Crystal  Symmetry  observed  Functional  Remark  Net moment [μB per atom]
chalcopyrite SnBeAs2  I-42d, No. 122  -  r2SCAN meta-GGA  -  0.00
α-pentatantalum trisilicide  -  -  r2SCAN meta-GGA  -  0.00
ZrNb2C2  R-3m  -  r2SCAN meta-GGA  -  0.00
C15b Ni5Hf  -  -  r2SCAN meta-GGA  -  0.24
fluorite-type lanthanum dihydride  Fm-3m, No. 225  -  r2SCAN meta-GGA  -  0.00
Sc2O2Se  P63/mmc, No. 194  -  r2SCAN meta-GGA  -  0.00
ZnSeO4 (zinc selenate)  I-4, No. 82  -  r2SCAN meta-GGA  -  0.00
Ag6SiF12  P-1, No. 2  -  r2SCAN meta-GGA  -  0.00
RuRa3O6  C2/m, No. 12  -  r2SCAN meta-GGA  the magnetic order is undecided  0.20
PbNaRbO3  P21/m, No. 11  -  r2SCAN+rVV10  -  0.00
CoB (cobalt monoboride)  Pnma, No. 62  -  r2SCAN meta-GGA  -  0.00
Ca3(TeO3)2Br2  C2/m  -  r2SCAN+rVV10  -  0.00
HfSi2O6  C2/c  -  r2SCAN meta-GGA  -  0.00
Pd5Fe  Cmmm, No. 65  -  OFR2  -  0.85
Co3TlO6  C2/m, No. 12  -  r2SCAN+U  -  0.00
RhCoCa3O6  R-3c, No. 167  saturation moment per atom 0.3636 μB (in a saturating field, field-induced saturation magnetisation)  HSE06 hybrid DFT  -  0.00
InZr4C3  P63/mmc, No. 194  -  r2SCAN meta-GGA  -  0.00
Ga3Co6Mn6Ge  R3m, No. 160  -  r2SCAN meta-GGA  -  0.82
Y3ScO6  R-3  -  r2SCAN meta-GGA  -  0.00
AlPt4Fe3  P4/mmm, No. 123  -  r2SCAN meta-GGA  -  1.35
Ta3Ti2B6  Cmmm, No. 65  -  GGA-PBEsol  -  0.00
Zn2Ti3O  P4132, No. 213  -  r2SCAN meta-GGA  the magnetic order is undecided  0.26
CuV2O6 (copper metavanadate)  P-1, No. 2  -  r2SCAN meta-GGA  the magnetic order is undecided  0.11
BeHg3Te4  I-42m, No. 121  -  r2SCAN+rVV10  -  0.00
PdNi8S8  Fm-3m, No. 225  -  r2SCAN meta-GGA  -  0.00
MgSc2S4  Fd-3m  -  r2SCAN+rVV10  -  0.00
CuTiGe  Pnma, No. 62  -  r2SCAN meta-GGA  -  0.00
TiSnSb  Fddd  -  r2SCAN meta-GGA  -  0.00
La3Si2  P4/mbm, No. 127  -  GGA-PBEsol  -  0.00
orthorhombic potassium magnesium chloride  -  -  r2SCAN meta-GGA  -  0.00
IrY3Ge3  C2/m, No. 12  -  r2SCAN meta-GGA  -  0.00
BeY2O4  Pnma, No. 62  -  HSE06 hybrid DFT  -  0.00